C<sub>2</sub>H<sub>6</sub>Hg (P2<sub>1</sub>/c) (at a pressure of 1.5 GPa) was studied in rev-vdW-DF2, where its theoretical minimum direct energy gap equals 3.981 eV.
Within hybrid DFT (HSE06), Nb<sub>2</sub>MgS<sub>4</sub> (Pnnm) is found to have a theoretical minimum direct energy gap of 1.418 eV.
Within PBE0, InAlMgGeO<sub>6</sub> (R3) is found to have a theoretical minimum direct energy gap of 5.844 eV.
CdPbSeTe (P-4m2) was studied in DFT (LDA), where its theoretical minimum direct energy gap equals 0.688 eV.
PdCaCl<sub>6</sub> (R-3m) was studied in rev-vdW-DF2, where its theoretical minimum direct energy gap equals 0.879 eV.
MoY<sub>2</sub>Pb<sub>3</sub>O<sub>9</sub> (P-3m1) was studied in evGW0@r2SCAN, where its theoretical minimum direct energy gap equals 3.178 eV.
Within PBE0, CdHgMgS<sub>3</sub> (P3m1) is found to have a theoretical minimum direct energy gap of 2.322 eV.
PdSBr (C2/m) was studied in HSE12, where its theoretical minimum direct energy gap equals 2.121 eV.
Within r2SCAN+rVV10, Zn<sub>5</sub>Be<sub>2</sub>S<sub>7</sub> (R3m) is found to have a theoretical minimum direct energy gap of 3.115 eV.
TlLaS<sub>2</sub> (R-3m) was studied in optB88-vdW, where its theoretical minimum direct energy gap equals 2.452 eV.
Within hybrid DFT (HSE06), Ca5P8 (C2/m) (+2% biaxial strain in the (001) plane) is found to have a theoretical minimum direct energy gap of 2.027 eV, a reciprocal of the direction-averaged inverse hole effective mass of 0.745 m_0, a strain-induced change in total energy of 6.456 meV atom⁻¹ and a ⟨σ<sub>∥</sub>⟩ (tension positive) of 2.317 GPa.
Within LAK, CuAlBr4 (I-4) is found to have a theoretical minimum direct energy gap of 2.925 eV. In the lab, CuAlBr4 (P-42c) shows an optical gap of 4.39 eV (powder, diffuse reflectance onset).
2H-CuYO<sub>2</sub> (P6<sub>3</sub>/mmc) (under biaxial strain of -3% in the (0001) plane) was studied in DFT (LDA), where its theoretical minimum direct energy gap equals 2.696 eV.
AuYOS (Cmme) (in the unit cell of LaAuOS) was studied in evGW0@PBEsol, where its theoretical minimum direct energy gap equals 1.083 eV.
TiBaO<sub>3</sub> (Amm2) was studied in hybrid DFT (HSE06), where its theoretical minimum direct energy gap equals 3.998 eV. As measured, TiBaO3 (tetragonal, P4mm) has a smallest direct gap of 3.05 eV (single crystal, 298 K, from k^2 extrapolation, optical absorption edge).
Within DFT (r2SCAN), BaZn2Si2O7 (Cmcm) (+4.5% shear strain between [100] and [001]) is found to have a theoretical minimum direct energy gap of 4.137 eV.
β-SnSe (Cmcm) (under biaxial strain of -3% in the (001) plane) was studied in DFT (r2SCAN), where its theoretical minimum direct energy gap equals 0.588 eV. When unstrained SnSe (orthorhombic, Pnma) is measured, the smallest direct gap is 1.2 eV (300 K).
Within hybrid DFT (HSE06), UNa<sub>2</sub>O<sub>4</sub> (I4/mmm) is found to have a theoretical minimum direct energy gap of 4.291 eV.
CaSrS<sub>2</sub>O<sub>8</sub> (R-3) (uniaxial strain ε = +1.6% along [0001]) was studied in HSE12, where its theoretical minimum direct energy gap equals 8.554 eV.
Zn<sub>6</sub>CdSe<sub>7</sub> (R3m) was studied in hybrid DFT (HSE06), where its theoretical minimum direct energy gap equals 1.909 eV and its reciprocal of the direction-averaged inverse hole effective mass equals 0.449 m_0.
Within DD-r2SCANH, AuS<sub>2</sub>Cl (C222<sub>1</sub>) is found to have a theoretical minimum direct energy gap of 2.055 eV.
C14H8S2 (P21/c) was studied in GW (G0W0@PBEsol), where its theoretical minimum direct energy gap equals 4.324 eV.
Within hybrid DFT (HSE06), Cd<sub>3</sub>Hg<sub>2</sub>Se<sub>4</sub>Te (Imm2) (under biaxial strain of -1% in the (100) plane) is found to have a theoretical minimum direct energy gap of 0.559 eV.
Xe (P63/mmc) was studied in HSE06+D3, where its theoretical minimum direct energy gap equals 7.381 eV. Measurements on Xe (fcc, Fm-3m) find a band gap of 9.3 eV.